Computed values

| formula | symmetry | system | functional | remark | result | lab value |
|---|---|---|---|---|---|---|
| Cd₃In₂GeO₈ | Cm | - | SevenNet-0+D3(BJ) (machine-learned potential) | - | lowest zone-center optical phonon frequency (negative if imaginary) 42.10 cm⁻¹ | - |
| thiospinel CuTi₂S₄ | - | +2% biaxial strain in the (001) plane, other dimensions held | DFT (LDA) | doubtful | DOS within ~0.4 eV of EF 0.463 states/eV per atom | - |
| PtNiSi₂ | Pmn2₁ | -1% uniaxial strain along [010] | DFT-PBEsol | - | average volume per atom 13.4 A^3/atom | - |
| Al₂InGaO₆ | R3 | - | DFT-PBEsol | - | theoretical lowest direct bandgap 3.341 eV | - |
| Cs₂Tl₂BrCl₅ | I4mm | -2.4% uniaxial strain along [100] | DFT-PBEsol | - | c lattice constant 11.34 Å; mass density 4.503 g/cm3; mean nearest-neighbor separation 2.873 Å; shortest Tl–neighbor distance in the first coordination shell 2.602 Å; maximum distance from Tl to its first-shell neighbors 3.084 Å; mean lateral strain ε_lat 0.948 % | - |
| B2 WMo | Pm-3m | started as P4/mmm | DFT (r2SCAN) | - | average volume per atom 15.7 A^3/atom | - |
| alpha-germanium selenide | Pnma | - | rev-vdW-DF2 | - | E_f -0.25 eV per atom | formation enthalpy -50.3 kJ/mol, or -0.26066 eV/atom (298.15 K) |
| Sn₂Si₄C₅Ge | Pm | -1% uniaxial strain along [100] | DFT (LDA) | - | theoretical band gap 0.00 eV | - |
| HfSiO₄ (hafnium silicate) | Cmmm | on the lattice of TiSiO4 | DFT (r2SCAN) | - | theoretical lowest direct bandgap 2.303 eV | - |
| MgZn₂O₃ | P3m1 | +1.5% biaxial strain in the (10-10) plane, other dimensions held | DFT (LDA) | - | theoretical band gap 1.26 eV | MgZn2O3 (alloy, P63mc): band gap 3.99 eV (film, optical transmission) |
| SrHfO₃ (strontium hafnate) | P6₃/mmc | - | AM05 | - | average electron effective mass 0.58 m_e | - |
| Cr₉Ga₂Bi | Pmmm | - | DFT-PBE | - | net magnetization 0.00 μB/atom | - |